Simulation summary

| Compound | Symmetry | System | Functional | Result | observed |
|---|---|---|---|---|---|
| ordered Mg0.8Hg0.2S | Cmc2_1 | temperature: 300 | Boltzmann equation in the hybrid HSE06 | HSE06 lattice thermal conductivity κ_lat at 300 K, averaged over x, y and z 4.31 W/(m K); phonon thermal conductivity κ_ph in the direction where it is lowest, from the Boltzmann equation with HSE06 at 300 K 2.85 W/(m K); lattice thermal conductivity anisotropy ratio κ_max/κ_min at 300 K (BTE, HSE06) 2.17; avg. phonon linewidth/frequency (300 K, BTE, HSE06) 1.55 %; fractional contribution of the wave-like channel to κ_ph at T = 300 K (BTE, HSE06 force constants) 7.01 % | - |
| KNd(SO4)2 | P-1 | - | BSE on r2SCAN | S K-edge XLD 0.74 Mb; redshift of the first sulfur K-edge peak from the conduction band onset by the Bethe-Salpeter equation 2.1 eV | - |
| GdNi7O12 | Im-3 | - | r2SCAN, harmonic | lowest zone-centre optical mode frequency calculated with r2SCAN (negative if imaginary) -16 1/cm; highest optical phonon frequency at the Gamma point calculated with r2SCAN without LO/TO splitting 658 1/cm; r2SCAN minimum phonon frequency ω_min over cell-doubling modes (< 0 if imaginary) -110 1/cm; r²SCAN minimum phonon frequency (negative if imaginary, otherwise set to 0) -110 1/cm; highest phonon frequency calculated with r2SCAN 658 1/cm | - |
| double perovskite Ba2NiMoO6 | - | - | r2SCAN+U, with HSE06's ε∞ | frequency of the highest optical mode at the Γ point (LO–TO splitting included) 778 1/cm; largest principal refractive index 2.21 | - |
| B20-type MnGe | - | - | r2SCAN+DMFT at 600 K with a fixed double counting | light transmittance τ_v (metal film, thickness 10 nm, DMFT) 20 %; energy gap of the paramagnetic phase in the DMFT optical-response calculation 0.0 eV; DMFT optical spectral weight below 0.5 eV relative to band theory 97 %; DMFT absorption coefficient at 5000 nm 20.1 per μm; 5000 nm optical reflectivity within DMFT 78 %; solar-weighted absorptance of a smooth, flat surface from dynamical mean-field theory 46.8 % | band gap 0 eV (a metal, no gap) |
| Cu2MgSnTe4 | I-42m | - | HSE06 | κ_ph at 300 K along the most thermally conductive direction, from the BTE at the HSE06 level 5.79 W/(m K); HSE06 isotope effect P = κ_pure/κ_nat − 1 on the lattice thermal conductivity at 300 K 1.6 % | - |
| ScMo2O6 | P42/mnm | - | r²SCAN | max. atomic moment 0.85 μB; magnetisation μ_0M 0.34 T; magnitude of the spin polarisation P at the Fermi energy 100 %; lowest energy among non-FM spin configurations, referenced to FM 34 meV per magnetic atom | - |
| HgSnS3 | P2_1/m | - | HSE06 | calculated E_g 1.21 eV | - |
| V3Ga2N | P4_132 | - | r²SCAN | net spin moment 0.00 μB/atom | - |
| Ni3Ge2 | Pnma | - | r²SCAN | V/N 12.5 A^3/atom | - |
| BaBi2O4 | C2/m | - | Boltzmann equation in r2SCAN+rVV10 | relative coherence contribution to the lattice thermal conductivity at 300 K (BTE, r2SCAN) 13.05 %; lattice thermal conductivity anisotropy ratio κ_max/κ_min at 300 K (BTE, r2SCAN) 5.52; lowest directional κ_L at 300 K (r2SCAN+vdW) 0.91 W/(m K); mean relative phonon linewidth at 300 K (dispersion-corrected r2SCAN) 3.6 %; average lattice thermal conductivity at 300 K from the Boltzmann transport equation with r2SCAN 2.43 W/(m K) | - |
| LaGe | Cmcm | spin-orbit: if heavy | r²SCAN | electrical resistivity of a square nanowire 8 nm wide at 300 K (r2SCAN, with any SOC correction) 57.2 μΩ cm | - |
| ScHfN2 | R-3m | - | r2SCAN with the coupling to phonons | γ (r2SCAN) 2.94 mJ/(mol K²) | - |
| Ba3Sn4Bi | Cmc2_1 | - | r2SCAN+rVV10 | V/N 35.2 A^3/atom | - |
| Sc6ZnTe2 | P-62m | - | LDA | rigidity modulus 50 GPa; modulus of elasticity 126 GPa | - |
| MnFeGa2 | P4/mmm | - | time-dependent r2SCAN | energy of the dominant peak in the electron energy-loss spectrum from time-dependent DFT 17.5 eV | - |